Compound	Symmetry	System	Functional	Result	experiment
In6WO12	R-3	-	PBE	cell volume per atom 13 Å³ per atom	volume = 12.19 Å³/atom (diffraction)
germylrubidium (RbGeH3)	P2_1/m	-	DD-RSH-CAM with spin-orbit coupling	calculated energy band gap 4.3 eV	-
ScPt2Zn	Fm-3m	no spin	PBE	ΔE_f -0.9 eV/atom	-
Ta2CoRu	Fm-3m	-	r2SCAN	ΔE_f -0.2 eV/atom	-